First-principles data

formula & space group & theory & remark & ΔH_f [eV/atom] & experiment \\
\hline
HfTiV2O8 & P2 & DFT-r2SCAN & doubtful: it includes the strain energy of another functional's geometry & -3.01 & - \\
SnNiCu2 & Amm2, orthorhombic & WC & doubtful: it includes the strain energy of another functional's geometry & -0.05 & SnNiCu2 (alloy, Fm-3m): formation enthalpy = -56.39 kJ/mol (298 K, tin solution drop calorimetry) \\
Sc4YN5 & C2/m & DFT-PBE & - & -1.84 & - \\
CaCu3Os4O12 & Im-3 & SCAN & doubtful: it includes the strain energy of another functional's geometry & -1.13 & - \\
Cd3In2GeO8 & Cm & SevenNet-0 (machine-learned potential) & - & -1.36 & - \\
scandium aluminate & R-3c, rhombohedral & DFT-PBEsol & - & -3.31 & - \\
Ge2Ga2Te5 & P-3m1 & DFT (LDA) & - & -0.14 & - \\
MoWSe4 & P2_1/m, monoclinic & optB88-vdW & doubtful: it includes the strain energy of another functional's geometry & -0.51 & - \\
In2PN & R3m & DFT-r2SCAN & - & -0.05 & - \\
MnNaCs2F6 & C2/m, monoclinic & PBE+U & - & -2.99 & - \\
hafnium germanate & P-4m2, tetragonal & DFT-r2SCAN & doubtful: it includes the strain energy of another functional's geometry & -2.60 & - \\
TiHf & R-3m, rhombohedral & PET-OMAD-S (machine-learned potential) & - & 0.10 & - \\
Ga5CuS8 & P-42m, tetragonal & DFT-r2SCAN & doubtful: it includes the strain energy of another functional's geometry & -0.78 & - \\
Al4GaInN6 & P3m1, trigonal & SevenNet-0 (machine-learned potential) & - & -0.98 & - \\
Cu5CdO6 & Cm, monoclinic & DFT-PBE & doubtful & -0.58 & - \\
Co5O8 & F-43m, cubic & DFT (LDA) & doubtful: it includes the strain energy of another functional's geometry & -1.35 & - \\